Calculated properties

Task: estimate the r2SCAN+rVV10 result for Mn2ReO6 (P42/mnm) (remark: the magnetic order is undecided).
Answer: net magnetization 1.00 μ_B/atom

Task: estimate the r²SCAN result for Mn10O9 (P-4).
Answer: volume per atom 12.8 Å³/atom

Task: estimate the PBE result for CsFeSe2 (Immm).
Answer: net magnetization 0.00 μ_B/atom

Q: What does r²SCAN give for Rb2NiAs2 (Pnma)?
A: The volume per atom is 30.2 Å³/atom.

Task: estimate the PBE result for Si7C (I-42m).
Answer: enthalpy of formation 0.10 eV per atom

Task: estimate the PBE0 result for RbAgF4 (P42/m).
Answer: calculated E_gap 5.14 eV

Task: estimate the an optimally tuned hybrid with spin-orbit coupling result for La4O4Se3 (Amm2).
Answer: calculated E_gap 2.51 eV
Measurements on La4O4Se3 (Amm2) find a band gap of 1.89 eV (diffuse reflectance).

Task: estimate the r2SCAN+U result for NiVF8 (Pc).
Answer: volume per atom 12.5 Å³/atom

Task: estimate the r²SCAN result for MoNi (Pmma).
Answer: enthalpy of formation 0.01 eV per atom

Task: estimate the HSE06 result for CuAl4P3S2 (I-4m2).
Answer: calculated E_gap 2.10 eV

Q: What does r²SCAN give for VSeCl (I41md)?
A: The maximum local magnetic moment is 1.86 μ_B, the saturation magnetization is 0.35 T and the energy advantage of parallel spin alignment over the best alternative arrangement is 11 meV per magnetic atom.

Q: What does r2SCANh give for Mg2SnSiP4 (I-4)?
A: The calculated min. direct gap is 2.42 eV, the D_calc is 2.91 g cm⁻³ and the E_compound − E_competing phases is 5 meV atom⁻¹.

Task: estimate the r²SCAN result for NaBa2O (Cmme).
Answer: enthalpy of formation -1.43 eV per atom

Q: What does HSE06 give for Ta4Ir5P5 (I-4)?
A: The calculated E_gap is 1.59 eV.

Task: estimate the PBE result for MgZr2H6 (P-3m1).
Answer: enthalpy of formation -0.44 eV per atom

Task: estimate the HSE06 result for Cu2GaAlS4 (I-4).
Answer: enthalpy of formation -0.86 eV per atom

Task: estimate the r²SCAN result for NpAu2Ge2 (I4/mmm).
Answer: maximum local magnetic moment 3.95 μ_B, saturation magnetization 0.00 T, absolute value of the spin polarization at EF 0.0 % and energy advantage of parallel spin alignment over the best alternative arrangement -15 meV per magnetic atom

Task: estimate the r²SCAN result for Fe5RhN4 (P-4m2).
Answer: magnetic anisotropy field μ₀H_K calculated self-consistently with r²SCAN -9.4 T, self-consistent r2SCAN magnetic hardness parameter 0.00, upper bound on (BH)_max from self-consistent r2SCAN 0 kJ/m³ and magnetisation μ_0M computed with the r²SCAN functional 0.38 T

Q: What does r²SCAN give for Ti2BeAl4Si (P4/mmm)?
A: The net magnetization is 0.00 μ_B/atom.

Q: What does PBE give for BaSrHf2O6 (I-42m)?
A: The enthalpy of formation is -3.31 eV per atom.

Q: What does PBE give for cadmium sulfide (I41md)?
A: The D_calc is 5.69 g cm⁻³, the E_compound − E_competing phases is 322 meV atom⁻¹, the cohesive energy Ec is 2.24 eV per atom and the electronic density of states at the Fermi level N(EF) is 0.02 per eV per atom.
Measurements on CdS (P63mc) find a density of 4.8 g/cm³ (Ag-activated scintillator). Measurements on CdS (phase not stated) find a cohesive energy of 2.78 eV per atom (atomization energy per formula unit).

Task: estimate the r2SCAN+U result for Cd3CoO5 (P4/nmm).
Answer: net magnetization 0.00 μ_B/atom

Q: What does r2SCAN+rVV10 give for Ac5SbSe4 (R-3m)?
A: The volume per atom is 32.6 Å³/atom.

Q: What does PBE give for Li2MgTl (Fm-3m)?
A: The net magnetization is 0.00 μ_B/atom.

Task: estimate the r2SCAN+rVV10 result for Pb3HS3Br (Cm).
Answer: D_calc 6.34 g cm⁻³ and cohesive energy Ec 3.40 eV per atom

Task: estimate the PBE result for beryllium carbonate (P-6).
Answer: net magnetization 0.00 μ_B/atom

Task: estimate the HSE06 result for BaSr5O6 (P4/mmm).
Answer: calculated min. direct gap 3.68 eV

Task: estimate the diffusion Monte Carlo on cohesion (with LDA's fixed nodes, against r2SCAN+rVV10) result for MgBe3C2 (P4/nmm).
Answer: diffusion Monte Carlo correction to the cohesive energy -0.38 eV per atom

Task: estimate the r²SCAN result for NaBaAl2Si2 (P-3m1).
Answer: bulk modulus K 42 GPa

Task: estimate the r²SCAN result for HgMn4Te4 (I4/mmm).
Answer: D_calc 5.51 g cm⁻³ and cohesive energy Ec 3.01 eV per atom

Q: What does HSE06 give for Lu5Al3O12 (Ia-3d)?
A: The enthalpy of formation is -3.46 eV per atom.

Q: What does r²SCAN give for PbBiO4 (P312)?
A: The volume per atom is 15.4 Å³/atom.